First-principles data

crystal, space group, system, functional, result, measured
cubic BaO6SrTiZr, F-43m, -, r²SCAN, lattice constant a 8.122 Å, -
zincblende FeN, -, -, GGA-PBE, lattice constant a 4.234 Å; density 6.115 g/cm³; mean distance to the nearest neighbour 1.833 Å; shortest distance between two atoms 1.833 Å, a = 4.307 Å (diffraction)
cubic O4WZn, F-43m, "vanadium substituting for W, V doping level: 25%", GGA-PBEsol, lattice constant a 8.468 Å; mean distance from the doped site to its 4 nearest neighbours 1.702 Å; change in volume per atom -1.921 %, -
orthorhombic Hf3O8Zr, Amm2, -, GGA-PBE, lattice constant a 3.609 Å; lattice constant b 7.216 Å; lattice constant c 10.54 Å, -
orthorhombic Ba2Cu3O7Y, Pmmm, -, r²SCAN, lattice constant a 3.813 Å; lattice constant b 3.883 Å; lattice constant c 11.62 Å, "a = 3.813, b = 3.881, c = 11.633 Å (diffraction, on the paper's own axes)"
orthorhombic ClFOPb2, Cmme, -, GGA-PBE, lattice constant a 5.818 Å; lattice constant b 12.78 Å; lattice constant c 5.866 Å; density 7.383 g/cm³; mean distance to the nearest neighbour 2.541 Å; shortest distance between two atoms 2.337 Å, "a = 5.729, b = 12.56, c = 5.729 Å (diffraction, on the paper's own axes)"
cubic AlN, F-43m, -, DFT-LDA, lattice constant a 4.342 Å; density 3.325 g/cm³; mean distance to the nearest neighbour 1.880 Å; shortest distance between two atoms 1.880 Å, a = 4.38 Å (zincblende); AlN (P63mc): density = 3.257 g/cm³
triclinic CGe5Si4Sn2, P1, "In substituting for Sn (InSn) (site 1 of 2), 1/4 substitution", GGA-PBE, lattice constant a 3.834 Å; lattice constant b 6.960 Å; lattice constant c 10.61 Å; mean distance from the doped site to its nearest neighbour 2.257 Å; change in volume per atom -0.372 %, -
orthorhombic NbO8V3, Cmmm, -, r²SCAN, lattice constant a 6.489 Å; lattice constant b 6.526 Å; lattice constant c 5.840 Å, -
hexagonal HgKSb, P-6m2, "Ag substituting for Hg (AgHg), 1/8 substitution", GGA-PBE, lattice constant a 4.848 Å; lattice constant c 5.411 Å; mean distance from the doped site to its 3 nearest neighbours 2.726 Å; change in volume per atom -0.994 %, -
monoclinic AgAuNiPd, Cm, -, GGA-PBE, lattice constant a 9.379 Å; lattice constant b 2.833 Å; lattice constant c 4.787 Å; β of the conventional cell 102.8 °, -
monoclinic IrPdPt2Si4, Pm, biaxially strained by +2% in the ordered crystal's own (001) plane, GGA-PBE, lattice constant a 5.670 Å; lattice constant b 3.651 Å; lattice constant c 5.938 Å, -
HfNbCN, R3m, "O substituting for N, 25% O", DFT-LDA, lattice constant a 3.155 Å; lattice constant c 15.53 Å; mean distance from the doped site to its 6 nearest neighbours 2.332 Å; change in volume per atom 0.731 %, -
wurtzite CSi, -, "P substituting for Si (PSi), 1/18 substitution", GGA-PBEsol, lattice constant a 3.078 Å; lattice constant c 5.021 Å; mean distance from the doped site to its 4 nearest neighbours 1.828 Å; change in volume per atom -0.396 %, -
cubic CdSe, F-43m, -, GGA-PBEsol, lattice constant a 6.088 Å; density 5.632 g/cm³; mean distance to the nearest neighbour 2.636 Å; mean distance from Se to its 4 nearest neighbours 2.636 Å, "a = 6.05 Å (cubic, 300 K), density = 5.74 g/cm³ (zincblende, 300 K)"
trigonal AlN2Sc, P3m1, "O substituting for N (ON) (next to 3 Al and 1 Sc), 1/18 substitution", GGA-PBEsol, lattice constant a 3.313 Å; lattice constant c 5.188 Å; mean distance from the doped site to its 4 nearest neighbours 2.090 Å; change in volume per atom 0.526 %, -